First-principles data

Q: What does MACE-MPA-0 (machine-learned potential) give for CdSnGe2O7 (space group C2, #5)?
A: The polycrystalline shear modulus in the Voigt-Reuss-Hill approximation is 41.91 GPa, the Hill Young's modulus E_H is 112.9 GPa, the ν_H is 0.347, the polycrystalline P-wave velocity is 5.699 km/s, the transverse wave speed c_T in a polycrystalline solid is 2.759 km/s and the Debye temperature derived from elastic moduli is 388.8 K.

Task: estimate the PBE result for α-Mg2SiO4 (2.5 GPa).
Answer: computed minimum direct energy gap 4.791 eV
Experimentally, Mg2SiO4 (Pnma) at ambient pressure has an optical gap of 8.4 eV (optical absorption and reflectivity).

Q: What does PBEsol give for ordered GaP0.5As0.5 (space group P3m1, #156) (ε_biax = -1.5% in the (0001) plane)?
A: The unit-cell parameter a is 3.850 angstrom, the unit-cell edge length c is 6.486 angstrom, the crystal density is 4.894 g cm⁻³, the ⟨d_NN⟩ is 2.367 angstrom, the smallest first-neighbour distance of arsenic is 2.397 angstrom and the maximum distance from As to its first-shell neighbors is 2.449 angstrom.

Q: What does SCAN give for TiGe3O8 (space group Pmmm)?
A: The computed minimum direct energy gap is 1.611 eV.

Task: estimate the r2SCAN result for Lu2Ru3Si5 (space group Ibam, #72) (in the unit cell of Lu2Co3Si5).
Answer: density of states within about 0.4 eV of the Fermi energy 0.279 states/eV per atom

Q: What does PBEsol give for Al3As2Sb (space group P3m1, #156)?
A: The elastic tensor component C13 is 34.74 GPa, the elastic tensor component C33 is 127.0 GPa, the elastic tensor component C44 is 30.59 GPa, the ν_H is 0.271, the theoretical Vickers hardness (H_v, empirical model) is 5.274 GPa and the polycrystalline P-wave velocity is 5.327 km/s.

Task: estimate the PBE result for Y2Al3BN6 (space group P3m1, #156) (in the unit cell of Sc2Al3BN6).
Answer: ⟨d_NN⟩ 1.820 angstrom and Y-site bond length averaged over the 4 nearest neighbours 2.117 angstrom

Task: estimate the PBEsol result for HfNi2Si2 (space group I4/mmm).
Answer: density of states within about 0.2 eV of the Fermi energy 0.530 states/eV per atom